{"formula": "ordered In₀.₈Ga₀.₂As₀.₂Sb₀.₈", "sg": "Imm2", "case": "-1.2% biaxial strain in the (001) plane", "xc": "PET-OMat-S (machine-learned potential)", "mean atomic volume [Å³ per atom]": 33.4}
{"formula": "ordered Na₂ZrSe₁.₅S₁.₅", "sg": "Cm", "xc": "DFT-r2SCAN", "mean atomic volume [Å³ per atom]": 23.6}
{"formula": "CsCl-type cadmium monoxide", "measured": "CdO (Fm-3m): optical gap 2.5 eV", "xc": "vdW-DF3-opt2", "calculated band gap E_g [eV]": 0.00}
{"formula": "Ba2CrVSO5", "sg": "I4mm", "xc": "PBEsol+DMFT", "remark": "not the ground state", "long-time d-shell moment in the paramagnet (maximum over sites) [μB]": 2.959, "max. instantaneous d moment [μB]": 3.145}
{"formula": "NbVPt₃Zn", "sg": "I4/mmm", "xc": "DFT-PBEsol", "calculated band gap E_g [eV]": 0.00}
{"formula": "MgBe2ZnSe2S2", "sg": "P2", "xc": "r2SCAN+D3(BJ)-ATM", "harmonic average of the effective mass of holes over crystal directions [mₑ]": 0.506, "highest zone-center phonon frequency of the computed cell [1/cm]": 540.2, "enthalpy of mixing ΔH_mix from the P4̄2m end members MgBe₂ZnSe₄ and MgBe₂ZnS₄ [meV/atom]": 10.24}
{"formula": "Au₂InBi₂Sb", "sg": "P4̄m2", "xc": "PET-MAD-S 1.6 (machine-learned potential)", "mean atomic volume [Å³ per atom]": 27.4}
{"formula": "SnSe2", "sg": "R-3m", "measured": "SnSe2 (P-3m1): volume 25.73 Å³/atom (diffraction)", "xc": "DFT (LDA)", "mean atomic volume [Å³ per atom]": 25.3}
{"formula": "BaSrPtI", "sg": "P21/m", "xc": "DFT-r2SCAN", "S-wave velocity of the polycrystalline material [km/s]": 1.395, "Debye temperature from elastic wave velocities [K]": 141.5}
{"formula": "Ir3Ga2B", "sg": "Pmm2", "xc": "DFT-PBEsol", "polycrystalline longitudinal sound velocity [km/s]": 4.944, "S-wave velocity of the polycrystalline material [km/s]": 2.436, "Debye temperature from elastic wave velocities [K]": 345.6}
{"formula": "Ba₄Zr₃PbO₁₂", "sg": "Im3̄m", "xc": "GW (G0W0 from HSE06)", "calculated band gap E_g [eV]": 4.20}
{"formula": "ordered In₀.₂₅Al₀.₇₅P₀.₇₅As₀.₂₅", "sg": "P3m1", "xc": "DFT-PBEsol", "static ε_r": 11.4}
{"formula": "ordered Cs₀.₅Rb₀.₅H₂N", "sg": "Pm", "xc": "DFT-PBEsol", "lowest zone-centre optic mode frequency (negative when imaginary) [1/cm]": 41.51, "mean electronic dielectric constant ε_∞": 2.955, "n_avg (long-wavelength limit, mean over directions)": 1.719}
{"formula": "In2Ga2AsSb3", "sg": "P-4m2", "xc": "PET-OMAD-S (machine-learned potential)", "mean atomic volume [Å³ per atom]": 29.9}
{"formula": "TaTi₃Co₂", "sg": "Fmm2", "xc": "PET-OMAD-S (machine-learned potential)", "highest zone-center phonon frequency of the computed cell [1/cm]": 279.1, "enthalpy of mixing ΔH_mix from the I4/mcm end members Ta₂Co and Ti₂Co [meV/atom]": 11.12}
{"formula": "ZrTiMoPd", "sg": "F4̄3m", "xc": "PET-MAD-S 1.6 (machine-learned potential)", "Hill-averaged shear modulus G_H [GPa]": 72.99, "VRH Young's modulus [GPa]": 187.7, "elastic constant C11 [GPa]": 247.7, "elastic constant C12 [GPa]": 95.45, "elastic constant C44 [GPa]": 70.98, "ν_H": 0.286}